DFT results

Hf$_{3}$Cr$_{2}$In$_{3}$ in Immm was studied in r2SCAN meta-GGA (remark: not the ground state), where its net magnetic moment equals 0.72 μB/atom.
ZnAl2O4 in P-42m was studied in DFT (PBEsol) (remark: without LO-TO splitting), where its highest zone-center phonon frequency equals 730 cm-1. In experiments on ZnAl2O4 (Fd-3m), the highest zone-centre phonon is 758 cm⁻¹ (single crystal, Raman).